DFT results

When monoclinic SnSi<sub>5</sub> in No. 12 ((100)-plane biaxial strain: +1.5%) is calculated with DFT-LDA, the volume per atom is 22.3 A^3/atom.

When Zr4SSe7 in C2 is calculated with DFT (PBE), the volume per atom is 36.0 A^3/atom.

We ran PET-OMAD-S+D3(BJ) (machine-learned potential) on orthorhombic perovskite TaNaO<sub>3</sub> in No. 62 (pressurized to 6 GPa) and found that its volume per atom is 11.0 A^3/atom. When TaNaO3 (Pnma) at ambient pressure is measured, the volume is 11.74 Å³/atom (diffraction).

When rutile GeO<sub>2</sub> in No. 136 (pressurized to 6 GPa) is calculated with vdW-DF-cx, the volume per atom is 9.5 A^3/atom. Experimentally, GeO2 (P42/mnm) at ambient pressure has a volume of 9.20 Å³/atom (diffraction).

When nevskite (BiSe) in No. 164 is calculated with PET-OMAD-S+D3(BJ) (machine-learned potential), the volume per atom is 27.4 A^3/atom. In the lab, BiSe (Fm-3m) shows a volume of 26.87 Å³/atom (diffraction).

We ran rigid-ion Morse (force field) on SrSnO3 in P4/mbm and found that its volume per atom is 13.4 A^3/atom. As measured, SrSnO3 (Pnma) has a volume of 13.13 Å³/atom (diffraction).

When monoclinic NiCo<sub>5</sub>Ru in No. 8 (uniaxial strain ε = -2.4% along [010]) is calculated with PET-OMat-S (machine-learned potential), the volume per atom is 11.2 A^3/atom.

When trigonal Ge<sub>5</sub>Sn<sub>3</sub> in No. 156 ((11-20)-plane biaxial strain: -1%) is calculated with PET-OMat-S (machine-learned potential), the volume per atom is 28.1 A^3/atom.

When orthorhombic AlGa<sub>3</sub>P<sub>2</sub>As<sub>2</sub> in No. 25 (uniaxial strain ε = -1% along [001]) is calculated with PET-OMat-S (machine-learned potential), the volume per atom is 22.2 A^3/atom.

We ran DFT (PBE) on hexagonal MgLa<sub>4</sub>OS<sub>6</sub> in No. 186 (uniaxial strain ε = +1% along [0001]) and found that its volume per atom is 22.6 A^3/atom.

When Co3Cu3Sn2 in Pmm2 (-1.2% uniaxial strain along [100]) is calculated with SevenNet-0 (machine-learned potential), the volume per atom is 13.5 A^3/atom.

We ran SevenNet-l3i5 (machine-learned potential) on Nb2O5 in Pmmn and found that its volume per atom is 14.7 A^3/atom. In experiments on Nb2O5 (C2/c), the volume is 11.91 Å³/atom (diffraction).